DFT results

Formula	Symmetry	System	Functional	Calculated smallest direct gap [eV]	observed
Na2PdC2	P-3m1	-	DFT (LDA)	0.843	smallest direct gap 2.09 eV (powder, diffuse reflectance)
MgPbSSe	R3m	(11-20) surface, 4.0 Å film	DFT-PBE	2.665	-
HfSSe	P3m1, trigonal	-	PBE+D3(BJ)	1.573	-
zirconium orthosilicate(110) slab	F-43m, cubic	8.8 Å slab	HSE06@PBE	2.877	-